Calculated properties

Formula, Space group, System, Theory, Remark, Atomic volume [Å3/atom], experiment
Ge3Sn2C3, P3m1, at 6 GPa, rev-vdW-DF2, -, 15.1, -
ScBiFe2O6 (scandium bismuth iron oxide), "R3, rhombohedral", ε_biax = -4.5% in the (0001) plane, MACE-MPA-0 (machine-learned potential), -, 11.6, -
lithium niobate-type TiFeO3, -, -, DFT (PBEsol), -, 10.1, TiFeO3 (R-3): volume = 10.53 Å³/atom (diffraction)
B19 WIr, "Pmma, orthorhombic", -, DFT (PBE), -, 15.0, volume = 14.78 Å³/atom (diffraction)
scheelite-type NaO4I, "I4_1/a, tetragonal", at 3 GPa, DFT (PBE), -, 13.7, NaO4I (I41/a) at ambient pressure: volume = 14.18 Å³/atom (diffraction)
alpha-TiNBr, Pmmn, -, PBE+D3(BJ), -, 18.1, volume = 18.26 Å³/atom (diffraction)
Fe4O5, Cmcm, -, DFT (PBE), not the ground state, 10.1, volume = 9.94 Å³/atom (diffraction)
TaV2WSi4 (tantalum vanadium tungsten silicide), "Pmmm, orthorhombic", at 4 GPa, PET-OMat-S (machine-learned potential), -, 13.8, -
ordered AlP0.5As0.5, "P3m1, trigonal", -, DFT (PBE), -, 22.2, -
HfVSe4, Cmmm, +1% uniaxial strain along [100], PET-OMat-S (machine-learned potential), -, 23.9, -
LiTaO3, R-3c, at 16 GPa, PET-MAD-S 1.6 (machine-learned potential), -, 9.7, "LiTaO3 (R3c) at ambient pressure: volume = 10.57 Å³/atom (293 K, diffraction)"
PbZnTe2 (lead zinc telluride), "R-3m, rhombohedral", at 4 GPa, DFT (PBEsol), -, 25.7, -